formula, symmetry, case, expt., theory, result
ZnPd2Cu, Fm-3m, "+1.6% biaxial strain in the (110) plane, other dimensions held", -, HSE03, frequency of the lowest Γ-point optical mode (negative values denote imaginary frequencies) 138.5 cm-1
CaO, "P6₃/mmc, hexagonal", -, "CaO (Fm-3m): thermal conductivity = 14 W/(m K) (ceramic, pore-free), thermal conductivity = 30 W/(m K) (300 K)", DFT (PBEsol), frequency of the lowest Γ-point optical mode (negative values denote imaginary frequencies) 181.4 cm-1; isotropic average of the lattice thermal conductivity tensor at 300 K 15.86 W/(m·K); phonon thermal conductivity κ_ph in the plane normal to c at 300 K 15.44 W/(m·K); lattice thermal conductivity κ_L along c at 300 K 16.71 W/(m·K); orientation-averaged phonon thermal conductivity at 300 K for isotopically pure material 16.28 W/(m·K)